Simulation summary

Task: estimate the QSGW with the vertex result for rhombohedral In<sub>3</sub>AlO<sub>6</sub> in R-3, No. 148.
Answer: QP energy gap at the vertex-corrected QSGW level 4.89 eV and minimum vertical gap E<sub>g</sub>,dir at the vertex-corrected QSGW level 5.04 eV

Q: What does QSGW with the vertex give for α-bismuth triselenide?
A: The QP energy gap at the vertex-corrected QSGW level is 0.83 eV and the minimum vertical gap E<sub>g</sub>,dir at the vertex-corrected QSGW level is 0.83 eV.
In the lab, it shows a band gap of 0.27 eV (tetradymite, 298 K) and an optical gap of 0.29 eV (295 K, onset of interband absorption in infrared transmittance).

Task: estimate the QSGW with the vertex result for In4As3P in Pmm2.
Answer: QP energy gap at the vertex-corrected QSGW level 0.71 eV and minimum vertical gap E<sub>g</sub>,dir at the vertex-corrected QSGW level 0.71 eV

Q: What does QSGW with the vertex give for tetragonal CuIn<sub>2</sub>AsS<sub>2</sub> in I-4m2, No. 119?
A: The QP energy gap at the vertex-corrected QSGW level is 0.75 eV and the minimum vertical gap E<sub>g</sub>,dir at the vertex-corrected QSGW level is 0.75 eV.

Task: estimate the QSGW with the vertex result for tetragonal ZnBeO<sub>2</sub> in I-42d, No. 122.
Answer: QP energy gap at the vertex-corrected QSGW level 6.20 eV and minimum vertical gap E<sub>g</sub>,dir at the vertex-corrected QSGW level 6.20 eV

Q: What does QSGW with the vertex give for tetragonal In<sub>2</sub>TeS<sub>2</sub> in I4<sub>1</sub>md, No. 109?
A: The QP energy gap at the vertex-corrected QSGW level is 3.04 eV and the minimum vertical gap E<sub>g</sub>,dir at the vertex-corrected QSGW level is 3.04 eV.

Q: What does QSGW with the vertex give for monoclinic Ag<sub>2</sub>Ga<sub>2</sub>Se<sub>3</sub>S in C2, No. 5?
A: The QP energy gap at the vertex-corrected QSGW level is 1.95 eV and the minimum vertical gap E<sub>g</sub>,dir at the vertex-corrected QSGW level is 1.95 eV.

Q: What does QSGW with the vertex give for trigonal HfSe<sub>2</sub> (hafnium(IV) selenide) in P-3m1, No. 164?
A: The QP energy gap at the vertex-corrected QSGW level is 1.15 eV and the minimum vertical gap E<sub>g</sub>,dir at the vertex-corrected QSGW level is 2.30 eV.
When HfSe2 (P-3m1) is measured, the band gap is 1.1 eV and the smallest direct gap is 2.02 eV (1T, reflectivity).

Q: What does QSGW with the vertex give for rhombohedral tetraaluminium tricarbide?
A: The QP energy gap at the vertex-corrected QSGW level is 2.64 eV and the minimum vertical gap E<sub>g</sub>,dir at the vertex-corrected QSGW level is 3.34 eV.
Experiment gives it a band gap of 2.0 eV (approximate value).

Q: What does QSGW with the vertex give for triclinic ZnIn<sub>3</sub>AsSe<sub>4</sub> in P1, No. 1?
A: The QP energy gap at the vertex-corrected QSGW level is 2.04 eV and the minimum vertical gap E<sub>g</sub>,dir at the vertex-corrected QSGW level is 2.04 eV.

Q: What does QSGW with the vertex give for tetragonal InPS<sub>4</sub> in I-4, No. 82?
A: The QP energy gap at the vertex-corrected QSGW level is 4.07 eV and the minimum vertical gap E<sub>g</sub>,dir at the vertex-corrected QSGW level is 4.28 eV.
In experiments on InPS4 (I-4), the band gap is 3.44 eV.